DFT results

orthorhombic SSc₂Se₂ in Fddd was studied in HSE06 hybrid DFT, where its calculated least direct gap equals 1.62 eV. Ruddlesden–Popper O₇Sr₃Ti₂ was studied in HSE06 hybrid DFT, where its calculated least direct gap equals 3.73 eV and its calculated band gap with spin-orbit coupling equals 3.44 eV. Experiment gives it a band gap of 3.2 eV (layered perovskite). tetragonal Ba₄O₁₀Zr₃ in I4/mmm was studied in HSE06 hybrid DFT, where its calculated least direct gap equals 4.89 eV. Within HSE06+D3, tetragonal ordered Cd₀.₅Zn₀.₅Te in P4̄m2 is found to have a calculated least direct gap of 1.94 eV, a calculated band gap with spin-orbit coupling of 1.63 eV, a density of 5.91 g/cm³ and an energy above competing phases of 11 meV/atom. Within HSE06 hybrid DFT, tetragonal In₂S₄Te in I4/m is found to have a calculated least direct gap of 2.71 eV and a calculated band gap with spin-orbit coupling of 2.42 eV. Within r2SCAN meta-GGA, vacancy-ordered double perovskite Cl₆Cs₂W in Fm3̄m is found to have a calculated least direct gap of 0.47 eV. Within HSE06 hybrid DFT, orthorhombic Hf₂N₄Zr in Pnma is found to have a calculated least direct gap of 0.54 eV. Within HSE06 hybrid DFT, rhombohedral Al₂Cd₃Se₆ in R3 is found to have a calculated least direct gap of 2.39 eV and a calculated band gap with spin-orbit coupling of 2.26 eV. hexagonal CFO₃RbSr in P6̄m2 was studied in HSE06 hybrid DFT, where its calculated least direct gap equals 5.96 eV. α-As2Te3 in C2/m was studied in HSE06 hybrid DFT, where its calculated least direct gap equals 0.88 eV. Experiment gives As2Te3 (C2/m) a band gap of 1.0 eV (298 K). Within r2SCAN+U, monoclinic Fe₂O₅Ti in C2/c is found to have a calculated least direct gap of 2.52 eV. In the lab, Fe2O5Ti (alloy, Cmcm) shows a smallest direct gap of 2.16 eV (diffuse reflectance). C18H5BO2NSClF10 in P-1 was studied in HSE06+D3, where its calculated least direct gap equals 4.54 eV, its density equals 1.85 g/cm³ and its energy above competing phases equals 429 meV/atom. Within HSE06 hybrid DFT, Mg2P2Se6 in R-3 is found to have a calculated least direct gap of 3.01 eV. triclinic Cr₂Cu₅O₁₀ in P1̄ was studied in HSE06 hybrid DFT, where its calculated least direct gap equals 1.58 eV. Within HSE06 hybrid DFT, hexagonal BaCuSb in P6₃/mmc is found to have a calculated least direct gap of 0.63 eV. crednerite CuMnO₂ was studied in HSE06 hybrid DFT, where its calculated least direct gap equals 2.50 eV.